Simulation summary

| Crystal | Symmetry | Case | Method | Remark | Result | measured |
|---|---|---|---|---|---|---|
| TiS2 | P-3m1 | - | r2SCAN+rVV10 | - | theoretical band gap 0.15 eV | band gap = 0.3 eV (give or take 0.1, an indirect gap, at an unstated temperature, by angle-resolved photoemission, on a nearly stoichiometric sample) |
| ZrGeSi4N8 | R3m | - | LAK | - | theoretical direct gap E_g,dir 2.114 eV | - |
| TiSSe | P3m1 | - | r2SCAN+SOC | - | mean density of states in a window of roughly ±0.2 eV centred on E_F 0.183 states/eV per atom; mean Fermi velocity ⟨v_F⟩ 3.524 10⁵ m/s | - |
| γ-CuBr | F-43m | +2% uniaxial strain along [111] | PET-OMAD-S (machine-learned potential) | - | average volume per atom 21.9 Å³ per atom | unstrained CuBr (F-43m): volume = 23.09 Å³/atom (diffraction) |
| ordered Mg0.25Zn0.75O | I-42m | - | PBE+D4 | - | directional harmonic mean hole mass ⟨1/m_h*⟩⁻¹ 0.613 m_e | - |
| Sc2O3 | R3m | P = 4 GPa | AM05 | - | theoretical direct gap E_g,dir 3.605 eV | Sc2O3 (bixbyite, Ia-3) at ambient pressure: band gap = 6.3 eV |
| CuScO2 | P-6m2 | - | PBE | - | theoretical density 4.671 g/cc; average nearest-neighbor distance 2.120 angstrom; lattice parameter along the a axis 3.672 angstrom; lattice parameter c 4.277 angstrom; average Sc-site bond length (4 nearest neighbors) 2.125 angstrom | - |
| CaFCl | P4/nmm | - | PBE | - | average volume per atom 17.6 Å³ per atom | volume = 17.23 Å³/atom (diffraction) |
| Cu2FeGeS4 | I-42m | - | PBE | not the ground state | mean density of states in a window of roughly ±0.2 eV centred on E_F 0.238 states/eV per atom; spin polarisation near the Fermi level -52.42 %; largest atomic spin magnetic moment 2.994 μB | ordered moment = 3.5 μB (for Fe, give or take 0.3, at 4.2 K, by neutron diffraction, on a powder) |
| HfZrSe6 | - | sheet, +3% biaxial strain in its plane | r²SCAN | doubtful | electron affinity 4.82 eV | - |
| ordered ZnTe0.5Se0.5 | P-4m2 | under biaxial strain of -1% in the (100) plane | PBE | doubtful | relative permittivity ε_r (electronic contribution, averaged over directions) 8.339 | - |
| ordered Ge0.875Sn0.125 | P3m1 | - | revTPSS | - | average volume per atom 24.6 Å³ per atom | - |
| ordered Mg0.125Cd0.875S0.75Se0.25 | P3m1 | - | HSE06@PBE | - | theoretical direct gap E_g,dir 1.635 eV | - |
| ordered W0.75Mo0.25Se2 | Pmm2 | under biaxial strain of +1.5% in the (010) plane | PBE+D3(BJ) | - | maximum distance from Se to its first-shell neighbors 2.543 angstrom; ε_zz (z normal to the (010) plane) -0.569 % | - |
| Ba2AlTaO6 | P4/mmm | - | PBE | doubtful | conduction-band effective mass 0.43 m_e | - |
| Pd4Au3Ag2Sn3 | P-3m1 | - | LDA | - | mean density of states in a window of roughly ±0.4 eV centred on E_F 0.403 states/eV per atom | - |
| Al3As2Sb | I-4m2 | under biaxial strain of -1% in the (001) plane | PBE | - | lattice parameter along the a axis 4.130 angstrom; lattice parameter c 17.82 angstrom; theoretical density 3.853 g/cc; average nearest-neighbor distance 2.522 angstrom; shortest center-to-vertex distance in the Sb coordination polyhedron 2.636 angstrom; maximum distance from Sb to its first-shell neighbors 2.636 angstrom | - |
| Ru3Ni | P-6m2 | (0001)-plane biaxial strain: +3%, cell clamped out of plane | PBE | without LO-TO splitting | highest-frequency Γ mode without LO–TO splitting 250 1/cm | - |
| ordered K1.5Li0.5CrO4 | P-3m1 | - | PBEsol | doubtful | directional harmonic mean hole mass ⟨1/m_h*⟩⁻¹ 2.681 m_e | - |
| Ag2ZnSnTe4 | Fmm2 | - | PBEsol | - | average volume per atom 31.2 Å³ per atom | - |
| Ba2TiPbO6 | Amm2 | - | LAK | doubtful: it includes the strain energy of another functional's geometry | formation energy -2.70 eV per atom | - |
| double perovskite Sr2MgMoO6 | I4/m | under uniaxial strain of -2.4% in the [100] direction | PBEsol | - | energy difference ΔE with respect to the unstrained lattice 4.550 meV per atom; uniaxial stress σ (positive in tension) -5.040 GPa | - |
| cubic perovskite PbHfO3 | - | starting from the Pm-3m structure | SevenNet-l3i5 (machine-learned potential) | - | formation energy -2.55 eV per atom | - |
| In5GaP6 | P-4m2 | - | r²SCAN | - | formation energy -0.38 eV per atom | - |
| LiSbO2 | P3m1 | at 4 GPa | PBE+D3 | - | average volume per atom 14.2 Å³ per atom | - |
| Ag2Te | F-43m | P = 1 GPa | PBE+D3(BJ) | doubtful: the average over energy may be far from the value at the Fermi level itself, and can even change the other way | mean density of states in a window of roughly ±0.2 eV centred on E_F 0.112 states/eV per atom | - |
| CdZn3O4 | Cm | +0.75% biaxial strain in the (001) plane | PBE | - | theoretical direct gap E_g,dir 0.326 eV | CdZn3O4 (alloy, P63mc): band gap = 2.46 eV (film, near-band-edge luminescence) |
| ZrV2SSe5 | P3m1 | - | r2SCAN+rVV10 | - | theoretical band gap 0.00 eV | - |
| tetragonal rutile VO2 | - | - | revTPSS | - | mean density of states in a window of roughly ±0.2 eV centred on E_F 0.856 states/eV per atom | - |
| MnPtCo2 | P4mm | - | PBE | - | theoretical density 12.02 g/cc; average nearest-neighbor distance 2.524 angstrom; lattice parameter along the a axis 2.765 angstrom; lattice parameter c 13.30 angstrom; average Pt-site bond length (8 nearest neighbors) 2.680 angstrom | - |
| ordered Zr0.6Hf0.4Se2 | I4/mmm | P = 1.5 GPa | PBE | doubtful | mean density of states in a window of roughly ±0.4 eV centred on E_F 0.411 states/eV per atom | - |
| KBeMnF6 | P21/m | - | PBE+U | - | lattice parameter along the a axis 7.002 angstrom; lattice constant b 5.390 angstrom; lattice parameter c 7.079 angstrom; lattice angle β of the conventional cell 117.3 ° | - |